Computed values

| Crystal | Space group | Theory | Remark | Result | experimental value |
|---|---|---|---|---|---|
| AgPH2Se2 | C2/m | r2SCAN+rVV10 shifted to the HSE06 gap | - | refractive index at long wavelengths 2.41; electronic permittivity 5.80; refractive index at 589 nm 2.59; birefringence at long wavelengths 0.332; birefringence at 589 nm 0.421; onset of direct absorption at 1 per μm 2.69 eV | - |
| C3H14N2O11S2U | P2/c | r2SCAN+rVV10 shifted to the HSE06 gap | - | refractive index at 589 nm (along b) 1.63; refractive index at 589 nm (at 21° from c) 1.65; refractive index at 589 nm (at 31° from a) 1.69 | - |
| La4GeBi2Se | P2/m | r2SCAN+rVV10 | - | plasma frequency 1.43 eV; rms Fermi velocity 4.76 ×10⁵ m/s; resistivity times mean free path 120 ×10⁻¹⁶ Ω m²; lowest plasma frequency 1.36 eV; highest plasma frequency 1.52 eV; resistivity times mean free path along best axis 109 ×10⁻¹⁶ Ω m² | - |
| TiRhZn | P-3m1 | r2SCAN | - | width of hyperbolic range 0.00 eV; mean interband ε2 from 800 to 2500 nm 39 | - |
| Ca2Ni7P4 | Pmn21 | r2SCAN | - | permittivity at 633 nm (ε1) -3.0; permittivity at 633 nm (ε2) 16 | - |
| MnB2 | Pmmn | r2SCAN | - | bulk modulus 248 GPa | MnB2 (P6/mmm): bulk modulus 169.9 GPa (powder, X-ray diffraction in a diamond anvil cell) |
| La3SbAs2 | Immm | r2SCAN+rVV10 | - | states at Fermi level with spin-orbit coupling 0.06 per eV per atom | - |
| CaPbMo2O8 | P-3m1 | r2SCAN shifted to the HSE06 gap + spin-orbit coupling | - | onset of direct absorption at 1 per μm 4.35 eV; calculated onset above band gap 0.01 eV; onset of direct absorption at 10 per μm 4.78 eV; direct absorption at 589 nm 0.00 per μm; efficiency of an ideal solar cell 0.5 μm thick by direct absorption 0.0 % | - |
| C15H17Br2FeN2O3 | P-1 | r2SCAN+rVV10 | - | net magnetic moment 0.00 μB per atom | - |
| Ca5Ni3 | I4/mcm | r2SCAN | - | mean Bader charge (Ca) 1.18 e; mean Bader charge (Ni) -1.97 e | - |
| Sr2InRuO6 | P21/c | r2SCAN | - | Neel temperature 13 K; mean field temperature 34 K; Curie Weiss temperature -87 K; magnon bandwidth 10 meV; fastest magnon speed 6.5 km/s | - |
| Dy2OSeF2 | P63/m | r2SCAN | - | bulk modulus 101 GPa | - |
| Mn4Au2CN | P-3m1 | r2SCAN | metallic, and in good metals electrons carry most of the heat | bulk over shear modulus 2.02; longitudinal sound speed 4.60 km/s; transverse sound speed 2.51 km/s; mean sound speed 2.80 km/s; Debye temperature 357 K; minimum lattice thermal conductivity 0.98 W/(m K) | - |
| LaAgAl6 | P4/mmm | r2SCAN | - | states at the Fermi level per eV per atom of its element (La 5d) 0.29; states at the Fermi level per eV per atom of its element (La 4f) 0.15; states at the Fermi level per eV per atom of its element (Ag 4d) 0.043; states at the Fermi level per eV per atom of its element (Al 3p) 0.17 | - |
| ordered BaHf0.5Ti0.5O3 | Fm-3m | r2SCAN + spin-orbit coupling | - | r2SCAN gap with the coupling 2.87 eV | BaHf0.5Ti0.5O3 (alloy, amorphous): optical gap 4.6 eV (film, direct allowed transition fit, spectroscopic ellipsometry) |
| Rb2Mg2HF5 | P4/mmm | r2SCAN | - | mean electron effective mass 0.99 electron masses | - |